tetragonal Cl5MnRb2 (space group P4/mmm) by r2SCAN+U+rVV10 => mean atomic volume 29.5 Å³ per atom
monoclinic MnNaO6Pd2 (space group C2/m) by HSE06 => mean atomic volume 13.3 Å³ per atom
cubic CsORb (space group F-43m) by HSE06 => computed electronic band gap 2.70 eV
BaRhO3 (space group Pm-3m) by r²SCAN => highest magnetic moment on any atom 0.77 Bohr magnetons, magnetisation μ0M 0.26 T, magnitude of the spin polarisation P at the Fermi energy 77 %, magnetic energy difference ΔE = E_other − EFM (lowest-energy other order) 8 meV per magnetic atom
rhombohedral Ca3Te9Y4 (space group R-3m) by r2SCAN+rVV10 => computed electronic band gap 1.39 eV
monoclinic Br4PdV (space group P2/m) by r²SCAN => computed electronic band gap 0.00 eV
spinel S4Sc2Zn by HSEsol => magnetic moment per atom 0.00 μ_B/atom
cubic CoZn3 (space group Pm-3m) by r²SCAN => decomposition energy (negative if stable) 39 meV per atom, total DOS at the Fermi energy 0.53 per eV per atom
triclinic Cl3P (space group P-1) by r2SCAN+D4 => computed smallest direct gap 4.22 eV
Li3AuO (space group Pm-3m) by HSE06 => computed smallest direct gap 1.09 eV
monoclinic F4Hg (space group P2_1/c) by optB86b-vdW => formation energy from the elements -1.01 eV per atom
monoclinic ordered PbAu2Se0.5S1.5 (space group P2_1) by r2SCAN+rVV10 => computed electronic band gap 1.29 eV
monoclinic AsNaSSe (space group Pm) by rev-vdW-DF2 => magnetic moment per atom 0.00 μ_B/atom
monoclinic AlBeRh2 (space group P2_1) by r²SCAN => computed electronic band gap 0.00 eV
hexagonal Cl3CsMo (space group P-6m2) by r2SCAN+rVV10 => computed smallest direct gap 0.83 eV
tetragonal F4I4PbSr3 (space group P4mm) by DD-RSH-CAM with spin-orbit coupling => computed electronic band gap 3.70 eV
tetragonal Ag2Cs4F13 (space group P4/mmm) by r²SCAN => computed smallest direct gap 0.53 eV
monoclinic AlO9P3 (space group C2/c) by r²SCAN => mean atomic volume 11.7 Å³ per atom [experiment: AlO9P3 (P21/c): volume = 13.98 Å³/atom (296 K, diffraction)]
hexagonal C2K2MgO6 (space group P6_3mc) by r2SCAN+rVV10 => magnetic moment per atom 0.00 μ_B/atom
orthorhombic BLiN4Si2 (space group Pmc2_1) by r²SCAN => computed smallest direct gap 5.66 eV
hexagonal Br3I2Nb (space group P6_3/mmc) by optB86b-vdW => density 3.99 g cm⁻³, decomposition energy (negative if stable) 86 meV per atom
hexagonal CaMgS2 (space group P6_3mc) by r2SCANh => formation energy from the elements -1.96 eV per atom
orthorhombic F3Hg (space group Ibam) by r2SCAN+U => formation energy from the elements -1.26 eV per atom
NaAgZn2F6 (space group Fm-3m) by HSE06 => computed electronic band gap 4.45 eV